CdTeO4 (space group Pbcn) | DFT (r2SCAN) | net magnetic moment μ 0.00 Bohr magnetons per atom
Tl2ThTe3 (space group C2/m) | DFT (r2SCAN) | net magnetic moment μ 0.00 Bohr magnetons per atom
β-WC | DFT (r2SCAN) | net magnetic moment μ 0.00 Bohr magnetons per atom
NiRuPt4 (space group P3m1) | DFT (r2SCAN) (remark: the magnetic order is undecided) | net magnetic moment μ 0.00 Bohr magnetons per atom
Ba15BiCu8W8O48 (space group P1) | r2SCAN+U (remark: the magnetic order is undecided) | net magnetic moment μ 0.09 Bohr magnetons per atom
K2Hf6P3Te6 (space group P-31m) | r2SCAN+rVV10 | net magnetic moment μ 0.00 Bohr magnetons per atom
Ta5Au4C3 (space group P-3m1) | DFT (r2SCAN) | net magnetic moment μ 0.00 Bohr magnetons per atom
Cu2Al2O5 (space group Pna21) | r2SCAN+U | net magnetic moment μ 0.00 Bohr magnetons per atom
Y3Al3V2O12 (space group Ia-3d) | hybrid DFT (HSE06) (remark: the magnetic order is undecided) | net magnetic moment μ 0.20 Bohr magnetons per atom
Ni3ZnGa2 (space group P-3m1) | DFT (r2SCAN) | net magnetic moment μ 0.00 Bohr magnetons per atom
KGaTiO4 (space group I-4) | DFT (r2SCAN) | net magnetic moment μ 0.00 Bohr magnetons per atom
BiSc2O2 (space group I4/mmm) | DFT (r2SCAN) | net magnetic moment μ 0.00 Bohr magnetons per atom
Co5Ge (space group P-62m) | DFT (r2SCAN) | net magnetic moment μ 1.42 Bohr magnetons per atom
CuNiP2O7 (space group C2) | r2SCAN+U | net magnetic moment μ 0.00 Bohr magnetons per atom
Hf5Pb2B8 (space group C2/m) | DFT (r2SCAN) | net magnetic moment μ 0.00 Bohr magnetons per atom
9R-BaRuO3 (space group R-3m) | DFT (r2SCAN) (remark: the magnetic order is undecided) | net magnetic moment μ 0.13 Bohr magnetons per atom [experimental value: BaRuO3 (3C cubic perovskite, Pm-3m): saturation moment per atom = 0.16 μB]
Ti5O9 (space group Cm) | DFT (r2SCAN) (remark: the magnetic order is undecided) | net magnetic moment μ 0.14 Bohr magnetons per atom
RbNb3O7(O2) (space group C2/m) | hybrid DFT (HSE06) | net magnetic moment μ 0.00 Bohr magnetons per atom
Ti4O5 (space group Im-3m) | DFT (r2SCAN) | net magnetic moment μ 0.00 Bohr magnetons per atom
BaMgNi3O8 (space group R-3m) | r2SCAN+U | net magnetic moment μ 0.00 Bohr magnetons per atom
BiAlO3 (space group Pcca) | DFT (r2SCAN) | net magnetic moment μ 0.00 Bohr magnetons per atom
Rb2Os2O9 (space group P1) | DFT (r2SCAN) | net magnetic moment μ 0.00 Bohr magnetons per atom
Y3Si4 (space group Cmcm) | DFT (r2SCAN) | net magnetic moment μ 0.00 Bohr magnetons per atom
TaOsIrZn (space group F-43m) | DFT (r2SCAN) | net magnetic moment μ 0.00 Bohr magnetons per atom